Li2YScSe4 in P2/m was studied in DFT-r2SCAN, where its calculated energy gap equals 1.70 eV.
Within DFT-HSE06, LaTiGaGe2 in I-4m2 is found to have a calculated energy gap of 0.00 eV.
Within PET-OMat-S (machine-learned potential), CdHgZn2Te4 in P3m1 is found to have a volume per atom of 33.0 Å³/atom.
ordered ZnSe0.5Te0.5 in I-42d was studied in mBEEF, where its electron effective mass equals 0.12 m_0.
Within DFT-r2SCAN, Ni2CuAl4 in I4/mmm is found to have a density of states within about 0.2 eV of the Fermi energy of 0.322 states/eV per atom.
Within DFT-HSE06, Sr2Sb2O2S3 in C2/m is found to have a calculated lowest direct band-gap energy E_dir of 1.744 eV. Experimentally, Sr2Sb2O2S3 (P21/c) has a band gap of 2.44 eV (powder, diffuse reflectance).
Within r2SCAN+D4, Ca2Zn3S4Se in I-4m2 is found to have an electron effective mass of 0.29 m_0.
ordered Si0.5Ge0.5O2 in Cc (+1.6% biaxial strain in the (001) plane) was studied in DFT-r2SCAN, where its calculated energy gap equals 5.38 eV.